Calculated properties

Formula; Space group; System; Functional; Result; lab value
B2CTe; R3m; -; rev-vdW-DF2; formation energy 0.75 eV per atom; -
monoclinic Cd3ZnMgO5; #8; -; DFT (PBEsol); "density 5.926 g/cm³; mean distance to the nearest neighbour 2.033 Å; lattice constant a 11.46 Å; lattice constant b 3.398 Å; lattice constant c 8.416 Å; β of the conventional cell 119.9 °"; -
orthorhombic ordered W0.5Mo0.5S2; #51; 2D sheet, 1 monolayer; optB88-vdW; computed smallest direct gap 1.707 eV; bulk W0.5Mo0.5S2 (alloy, 2H, P63/mmc): smallest direct gap = 1.94 eV (80 K, reflectance spectroscopy)
LiNbO3-type TaLiO3(11-20) slab; -; t_film = 10.3 Å; DFT (PBE); ionization energy 6.69 eV; -